Simulation summary

LDA gives NaAgCl2 [P4/mmm] an elastic Debye temperature of 232.4 K.
LDA predicts that TiMoC [I4_1md] has a density of states within about 0.2 eV of the Fermi level of 0.686 states/eV per atom.
optB88-vdW gives wurtzite CdTe [P63mc] a calculated band gap of 0.55 eV. In the lab, CdTe (P63mc) shows a band gap of 1.47 eV (film, UV-Vis absorption).
SCAN gives marcasite-type iron diselenide [Pnnm] a volume of 16.4 Å³ per atom. When FeSe2 (Pnnm) is measured, the volume is 16.52 Å³/atom (198 K, diffraction).
r²SCAN gives WRuSi [F-43m] a lowest optical phonon at the zone centre (negative if imaginary) of 208.4 cm⁻¹.
PBE gives ordered In0.5Ga0.5N [P-4m2] ((110) in-plane biaxial strain of +2%) a volume of 14.0 Å³ per atom.
PBEsol predicts that NaCl-type barium sulfide has a lattice constant a of 6.341 Å, a density of 4.412 g/cm³, a mean distance to the nearest neighbour of 3.171 Å, a shortest distance from S to its first shell of neighbours of 3.171 Å and a longest distance from S to its first shell of neighbours of 3.171 Å. Measurements on it find a = 6.37 Å (face-centered cubic) and a density of 4.3 g/cm³ (cubic, 293 K).
PBEsol predicts that AlIrAgCu [P3m1] has a resistivity times mean free path, ρλ (mean over directions) of 9.591 10⁻¹⁶ Ω m², a resistivity times mean free path, ρλ (in the basal plane) of 8.839 10⁻¹⁶ Ω m², a resistivity times mean free path, ρλ (along c) of 11.56 10⁻¹⁶ Ω m², a Poisson's ratio (Hill average) of 0.319, a longitudinal speed of sound in a polycrystal of 4.809 km/s and a transverse speed of sound in a polycrystal of 2.480 km/s.
PW91 gives wurtzite CuI [P63mc] a hole mass (harmonic mean over directions) of 0.463 m_e. Measurements on CuI (γ, F-43m) find a hole mass of 1.4 m_e.
PBE+D3(BJ) gives zincblende silicon carbide ((001) in-plane biaxial strain of +0.5%) a volume of 10.3 Å³ per atom. In experiments on unstrained SiC (F-43m), the volume is 10.35 Å³/atom (diffraction).
PW91 gives B2 RuTi [Pm-3m] a bulk modulus of 217 GPa.
PBEsol predicts that ZnSiN2 (zinc silicon nitride) [R-3m] ((0001) in-plane biaxial strain of -1.6%) has a longitudinal speed of sound in a polycrystal of 8.766 km/s, a transverse speed of sound in a polycrystal of 4.776 km/s and an elastic Debye temperature of 782.9 K.
PET-OMAD-S (machine-learned potential) gives Sn3PbSe4 [Pm-3m] a transverse speed of sound in a polycrystal of 1.793 km/s and an elastic Debye temperature of 199.2 K.
LDA predicts that A15 Mo3Al [Pm-3n] has an energy of formation of -0.25 eV per atom.
PBEsol predicts that rocksalt lead selenide (-2% uniaxial strain parallel to [001]) has an energy relative to the unstrained cell of 5.349 meV/atom and a uniaxial stress, positive in tension of -3.101 GPa.
r²SCAN gives ordered Mg0.5Cd0.5O [P4/mmm] a calculated band gap of 1.02 eV.